Computed values

- hexagonal diamond (C): GGA-PBE K0 430 GPa [measured: C (cubic, Fd-3m): bulk modulus 442 GPa (298 K)]
- rhombohedral InGaO3 (R-3, no. 148): GGA-PBE K0 171 GPa
- rhombohedral In2Ga3SbAs4 (R3m, no. 160): SevenNet-l3i5+D3(BJ) (machine-learned potential) K0 56 GPa
- tetragonal CsN3 (P4/mmm, no. 123): GGA-PBEsol K0 18 GPa [measured: CsN3 (I4/mcm): bulk modulus 18 GPa (powder, 295 K, synchrotron XRD in a diamond anvil cell)]
- antiperovskite Cr3GaN: DFT-LDA K0 285 GPa
- hexagonal Zn4Ga2O7 (P63/mmc, no. 194): MACE-MPA-0 (machine-learned potential) K0 147 GPa
- monoclinic Zn3Ag5 (Pm, no. 6): SevenNet-0 (machine-learned potential) K0 83 GPa
- gray selenium (Se): revPBE+D3(BJ) K0 35 GPa [measured: bulk modulus 9.27 GPa (hexagonal, piston displacement)]
- ilmenite-type MnNiO3: GGA-PBE K0 191 GPa
- tetragonal BaBi2Pb (P4/mmm, no. 123): BLYP K0 30 GPa
- Fe3WSb4 (P2/m): MACE-MPA-0 (machine-learned potential) K0 104 GPa
- full-Heusler Co2MnSi: MACE-MPA-0 (machine-learned potential) K0 194 GPa
- tetragonal Sr2ZrSnO6 (P4/mmm, no. 123): GGA-PBE K0 149 GPa
- tetragonal Hf2SnSiO8 (I-4m2, no. 119): MACE-MPA-0+D3(BJ) (machine-learned potential) K0 206 GPa
- orthorhombic In3AlN2Sb2 (Pmm2, no. 25): PET-OMAD-S (machine-learned potential) K0 65 GPa
- rhombohedral Hg2SSe (R-3m, no. 166): PET-MAD-S 1.6 (machine-learned potential) K0 65 GPa
- rhombohedral InGaS3 (R32, no. 155): MACE-MPA-0 (machine-learned potential) K0 80 GPa
- CuNiSn (I4/mmm): PET-OMat-S (machine-learned potential) K0 119 GPa
- ScPtSb (F-43m), on the lattice of ScNiSb: MACE-MPA-0 (machine-learned potential) K0 231 GPa
- tetragonal PrLuAgZn (P4mm, no. 99): SevenNet-l3i5 (machine-learned potential) K0 61 GPa
- SrCaO2 (R-3m): MACE-MPA-0 (machine-learned potential) K0 92 GPa
- BaSb2 (P6/mmm): PET-MAD-S 1.6 (machine-learned potential) K0 35 GPa
- Ca4ZnBi (P4mm): PET-MAD-S 1.6 (machine-learned potential) K0 27 GPa
- Hf2SiN4 (Fd-3m): GGA-PBEsol K0 251 GPa